Calculated properties

TaW2Mo2 in Cm by PET-MAD-S 1.6 (machine-learned potential) → lowest q = 0 optical phonon frequency ν_opt (minus sign if imaginary) 126.2 cm⁻¹
ordered Ga₀.₅Al₀.₅N in Pmc2₁ by PBEsol → lowest q = 0 optical phonon frequency ν_opt (minus sign if imaginary) 140.1 cm⁻¹, average high-frequency dielectric constant 5.163, orientationally averaged refractive index in the long-wavelength limit 2.272 [expt.: Ga0.5Al0.5N (alloy, P63mc): electronic permittivity = 4.4 (film, in the basal plane, infrared ellipsometry)]
Cr₃GaB₄ in Pmmm, +1.2% biaxial strain in the (001) plane by PBEsol → a 2.950 Å, unit-cell edge length b 2.963 Å, unit cell dimension c 7.988 Å, calculated density 6.396 g/cm³, average nearest-neighbour interatomic distance 1.955 Å, perpendicular strain ε⊥ along the (001) normal -0.836 %
Ru₂Co₂PdSi₁₀ in R3m by MACE-MPA-0 (machine-learned potential) (remark: without LO-TO splitting) → highest phonon wavenumber at q = 0 (without LO–TO splitting) 357 cm⁻¹
half-Heusler titanium cobalt antimonide, at 4 GPa by rev-vdW-DF2 → lowest q = 0 optical phonon frequency ν_opt (minus sign if imaginary) 240.5 cm⁻¹
CoPd₃Si₈ in Pmmm by PBEsol → mean density of states in a window of roughly ±0.4 eV centred on EF 0.251 states/eV per atom
ordered BaZr₀.₅Ti₀.₅O₃ in Fm3̄m by PBE (remark: doubtful) → lowest q = 0 optical phonon frequency ν_opt (minus sign if imaginary) 83.73 cm⁻¹
Ba₃HfZr₂O₉ in Cmmm, +3% biaxial strain in the (001) plane by HSE06@PBE → calculated band-gap energy 4.88 eV
ordered Ba₂Zr₀.₅Ti₀.₅SnO₆ in I4/mmm, +2% biaxial strain in the (100) plane by PBEsol → ΔE vs. the undeformed cell 10.46 meV atom⁻¹, mean in-plane stress σ∥ (positive = tensile) 6.054 GPa
H₂FeO₂, isolated sheet, +0.5% biaxial strain in its plane by r2SCAN → ionization potential 1.30 eV
BaZnNF in P4/nmm by HSE06@PBE → calculated band-gap energy 2.61 eV
YSc₂AlN₄ in C2/m, -1% biaxial strain in the (100) plane by PBE → a 10.66 Å, unit-cell edge length b 3.167 Å, unit cell dimension c 5.535 Å, calculated density 4.713 g/cm³, average nearest-neighbour interatomic distance 2.197 Å, shortest center-to-vertex distance in the Y coordination polyhedron 2.322 Å
LiNCO in R3m by PBEsol → static relative permittivity 7.9
Ta₂NbWC₄ in P6̄m2, -2% biaxial strain in the (0001) plane by PBE → calculated band-gap energy 0.00 eV
Ba₃ZrHf₂O₉ in P4/mmm by PBE (remark: doubtful: it includes the strain energy of another functional's geometry) → formation energy from the elements -3.38 eV per atom
TaVGe₂ in R3̄m by PBEsol (remark: not the ground state) → net spin moment 0.21 μB/atom